First-principles data

With DFT-r2SCAN, we obtain for the Ag-Sn compound AgSn in #63 a cell length a of 3.697 Å, a cell length b of 10.64 Å, a c-axis lattice parameter of 4.503 Å, a calculated density of 8.499 g/cm^3 and an average distance from each atom to its closest neighbor of 2.882 Å. Calculations on Al3BP3As in #25 (-1.5% biaxial strain in the (001) plane) with DFT-r2SCAN yield a cell length a of 3.655 Å, a cell length b of 7.408 Å, a c-axis lattice parameter of 5.404 Å, a calculated density of 2.946 g/cm^3, an average distance from each atom to its closest neighbor of 2.200 Å and a min. As–1NN distance of 2.385 Å. Calculations on Rb2VCl3F in Immm with DFT-r2SCAN (remark: not the ground state) yield a cell length a of 4.214 Å, a cell length b of 5.062 Å, a c-axis lattice parameter of 16.54 Å, a calculated density of 3.269 g/cm^3 and an average distance from each atom to its closest neighbor of 2.602 Å. Calculations on In2Ga2AsP2Sb in #3 (+2% biaxial strain in the (100) plane) with DFT-r2SCAN yield a cell length a of 5.760 Å, a cell length b of 6.050 Å, a c-axis lattice parameter of 6.008 Å, a calculated density of 4.979 g/cm^3, an average distance from each atom to its closest neighbor of 2.508 Å and a min. In–1NN distance of 2.589 Å. With DFT-HSE06, we obtain for InNbO4 in P2/c (at 4 GPa) a cell length a of 4.819 Å, a cell length b of 5.739 Å, a c-axis lattice parameter of 5.106 Å, a calculated density of 6.391 g/cm^3, an average distance from each atom to its closest neighbor of 1.937 Å and a min. O–1NN distance of 1.866 Å. Experiment gives InNbO4 (P2/c) a = 4.836, b = 5.771, c = 5.144 Å (powder X-ray diffraction, on the paper's own axes). With DFT-r2SCAN, we obtain for Al4N3P in #6 a cell length a of 5.290 Å, a cell length b of 3.278 Å, a c-axis lattice parameter of 5.756 Å, a calculated density of 3.009 g/cm^3, an average distance from each atom to its closest neighbor of 1.945 Å and a conventional unit cell angle β of 90.52 degrees. Calculations on Al2GeTe in #122 with DFT-r2SCAN yield a cell length a of 5.983 Å, a c-axis lattice parameter of 11.96 Å, a calculated density of 3.944 g/cm^3, an average distance from each atom to its closest neighbor of 2.524 Å, a min. Al–1NN distance of 2.450 Å and a largest Al–ligand distance in the first coordination shell of 2.748 Å. With DFT-r2SCAN, we obtain for SnSi3 (tin silicide) in #160 (-0.8% biaxial strain in the (0001) plane) a cell length a of 4.011 Å, a c-axis lattice parameter of 19.97 Å, a calculated density of 3.633 g/cm^3, an average distance from each atom to its closest neighbor of 2.408 Å, a min. Si–1NN distance of 2.343 Å and a largest Si–ligand distance in the first coordination shell of 2.600 Å. With DFT-HSE06, we obtain for Cd3ZnS3Te in #6 (-0.5% biaxial strain in the (010) plane) a cell length a of 6.811 Å, a cell length b of 4.244 Å, a c-axis lattice parameter of 7.233 Å, a calculated density of 4.976 g/cm^3, an average distance from each atom to its closest neighbor of 2.483 Å and a min. S–1NN distance of 2.333 Å. With DFT-r2SCAN, we obtain for BeCN2 in #122 (at 12 GPa) a cell length a of 7.278 Å, a c-axis lattice parameter of 5.087 Å, a calculated density of 2.417 g/cm^3, an average distance from each atom to its closest neighbor of 1.328 Å, a min. C–1NN distance of 1.215 Å and a largest C–ligand distance in the first coordination shell of 1.215 Å. With r²SCAN+D3(BJ), we obtain for Ti2Mo2S5Te3 in P3m1 (+2.25% uniaxial strain along [1-100]) a cell length a of 3.420 Å, a c-axis lattice parameter of 25.77 Å, a calculated density of 5.370 g/cm^3, an average distance from each atom to its closest neighbor of 2.495 Å, a min. Mo–1NN distance of 2.426 Å and a largest Mo–ligand distance in the first coordination shell of 2.728 Å. Calculations on hcp Ir in P63/mmc with DFT-r2SCAN yield a cell length a of 2.730 Å, a c-axis lattice parameter of 4.420 Å, a calculated density of 22.37 g/cm^3, an average distance from each atom to its closest neighbor of 2.714 Å, a min. Ir–1NN distance of 2.714 Å and a largest Ir–ligand distance in the first coordination shell of 2.730 Å. When Ir (ccp, Fm-3m) is measured, the density is 22.65 g/cm³ (293 K). With DFT-r2SCAN, we obtain for the Pd-In-Ga-Al compound Pd4InGaAl4 in #12 (-2% uniaxial strain along [001]) a cell length a of 12.72 Å, a cell length b of 4.333 Å, a c-axis lattice parameter of 7.347 Å, a calculated density of 7.189 g/cm^3, an average distance from each atom to its closest neighbor of 2.518 Å and a min. Ga–1NN distance of 2.520 Å. Calculations on the Ca-Mg-Ga compound CaMgGa3 in #119 with DFT-r2SCAN yield a cell length a of 4.255 Å, a c-axis lattice parameter of 11.38 Å, a calculated density of 4.408 g/cm^3 and an average distance from each atom to its closest neighbor of 2.702 Å. With DFT-r2SCAN, we obtain for K2SO3 in P-3m1 a cell length a of 5.944 Å, a c-axis lattice parameter of 6.956 Å, a calculated density of 2.469 g/cm^3, an average distance from each atom to its closest neighbor of 1.969 Å and an average distance from S to its 3 nearest neighbors of 1.530 Å. When it is measured, a = 5.915, c = 6.968 Å (cell quoted from ICSD 60762). Calculations on half-Heusler NbIrGe (-3% uniaxial strain along [111]) with DFT-r2SCAN yield a cell length a of 5.964 Å, a calculated density of 11.21 g/cm^3, an average distance from each atom to its closest neighbor of 2.543 Å, a min. Ge–1NN distance of 2.545 Å, a largest Ge–ligand distance in the first coordination shell of 2.595 Å and a strain averaged over the two transverse directions of 0.893 %. With HSE06+D3, we obtain for α-CF4 in #15 (at 4 GPa) (remark: doubtful: the pseudopotential, basis or grid may have caused an error) a cell length a of 7.955 Å, a cell length b of 3.929 Å, a c-axis lattice parameter of 7.643 Å, a calculated density of 2.787 g/cm^3 and a volume strain ε_V of -21.86 %. When CF4 (C2/c) is measured, a = 8.435, b = 4.32, c = 8.48 Å (diffraction, on the paper's own axes). With DFT-r2SCAN, we obtain for MgZnSeTe in #160 (+1.6% biaxial strain in the (0001) plane) a cell length a of 4.343 Å, a c-axis lattice parameter of 20.67 Å, a calculated density of 4.371 g/cm^3, an average distance from each atom to its closest neighbor of 2.554 Å, a min. Mg–1NN distance of 2.609 Å and a largest Mg–ligand distance in the first coordination shell of 2.813 Å. With DFT-r2SCAN, we obtain for YZrSb (yttrium zirconium antimonide) in #129 a cell length a of 4.312 Å, a c-axis lattice parameter of 8.238 Å, a calculated density of 6.547 g/cm^3, an average distance from each atom to its closest neighbor of 3.081 Å and an average distance from Sb to its 9 nearest neighbors of 3.105 Å. With DFT-PBEsol, we obtain for Pb3Sn2HgTe6 (lead tin mercury telluride) in #12 a cell length a of 19.59 Å, a cell length b of 4.471 Å, a c-axis lattice parameter of 8.865 Å, a calculated density of 8.019 g/cm^3, an average distance from each atom to its closest neighbor of 3.118 Å and a conventional unit cell angle β of 103.2 degrees. Calculations on ZrSn2S2Se4 in #12 with r²SCAN+D3(BJ) yield a cell length a of 14.14 Å, a cell length b of 3.756 Å, a c-axis lattice parameter of 8.840 Å, a calculated density of 5.185 g/cm^3, an average distance from each atom to its closest neighbor of 2.639 Å and a conventional unit cell angle β of 104.8 degrees. Calculations on the Mg-Zn-Sn compound Mg3Zn2Sn in #123 with DFT-r2SCAN yield a cell length a of 3.279 Å, a c-axis lattice parameter of 10.83 Å, a calculated density of 4.598 g/cm^3, an average distance from each atom to its closest neighbor of 2.882 Å and an average distance from Mg to its 8 nearest neighbors of 2.946 Å. With DFT-r2SCAN, we obtain for SiO2 in #20 (+3% uniaxial strain along [001]) a cell length a of 4.991 Å, a cell length b of 8.732 Å, a c-axis lattice parameter of 8.457 Å, a calculated density of 2.165 g/cm^3, an average distance from each atom to its closest neighbor of 1.609 Å and a min. O–1NN distance of 1.606 Å. Experimentally, SiO2 (C2221) has a = 5.034, b = 8.755, c = 8.212 Å (diffraction, on the paper's own axes). Experimentally, unstrained SiO2 (α-tridymite, C2221) has a density of 2.26 g/cm³ (natural mineral). Calculations on Nb4Ni4SiGe3 in #107 (-0.75% uniaxial strain along [110]) with DFT-r2SCAN yield a cell length a of 5.086 Å, a c-axis lattice parameter of 13.01 Å, a calculated density of 8.410 g/cm^3, an average distance from each atom to its closest neighbor of 2.432 Å, a min. Ge–1NN distance of 2.351 Å and a largest Ge–ligand distance in the first coordination shell of 2.691 Å. Calculations on SnSiO4 in Cmmm with DFT-r2SCAN yield a cell length a of 6.254 Å, a cell length b of 6.426 Å, a c-axis lattice parameter of 2.950 Å, a calculated density of 5.903 g/cm^3, an average distance from each atom to its closest neighbor of 1.834 Å and a min. O–1NN distance of 1.753 Å. With HSE06+D3, we obtain for ZrTiSnSe6 (zirconium titanium tin selenide) in #156 a cell length a of 3.717 Å, a c-axis lattice parameter of 18.80 Å, a calculated density of 5.402 g/cm^3, an average distance from each atom to its closest neighbor of 2.642 Å, a min. Se–1NN distance of 2.582 Å and a largest Se–ligand distance in the first coordination shell of 2.673 Å. Calculations on Pt3MoSe2Te6 in #156 with r²SCAN+rVV10 yield a cell length a of 3.698 Å, a c-axis lattice parameter of 25.03 Å, a calculated density of 8.987 g/cm^3 and an average distance from each atom to its closest neighbor of 2.677 Å. With DFT-r2SCAN, we obtain for the Zr-Ir-Rh-In compound ZrIrRhIn in #119 a cell length a of 4.354 Å, a c-axis lattice parameter of 7.169 Å, a calculated density of 12.25 g/cm^3 and an average distance from each atom to its closest neighbor of 2.820 Å. Calculations on Mg2Zn3O5 (magnesium zinc oxide) in #44 with DFT-r2SCAN yield a cell length a of 3.226 Å, a cell length b of 16.07 Å, a c-axis lattice parameter of 4.554 Å, a calculated density of 4.566 g/cm^3, an average distance from each atom to its closest neighbor of 1.967 Å and an average distance from Zn to its 4 nearest neighbors of 1.976 Å. With DFT-r2SCAN, we obtain for SrCa5As3At3 in #8 (at 6 GPa) a cell length a of 7.418 Å, a cell length b of 12.85 Å, a c-axis lattice parameter of 7.658 Å, a calculated density of 5.495 g/cm^3, an average distance from each atom to its closest neighbor of 2.938 Å and a mean distance between the arsenic site and the 6 closest atoms of 2.854 Å. With DFT-r2SCAN, we obtain for HfHgS2 in R-3m a cell length a of 3.615 Å, a c-axis lattice parameter of 29.59 Å, a calculated density of 6.593 g/cm^3 and an average distance from each atom to its closest neighbor of 2.775 Å. With DFT-r2SCAN, we obtain for Ga5Al2P3Sb4 in #160 (+3% biaxial strain in the (0001) plane) a cell length a of 4.266 Å, a c-axis lattice parameter of 70.15 Å, a calculated density of 4.427 g/cm^3, an average distance from each atom to its closest neighbor of 2.507 Å, a min. Ga–1NN distance of 2.376 Å and a largest Ga–ligand distance in the first coordination shell of 2.656 Å.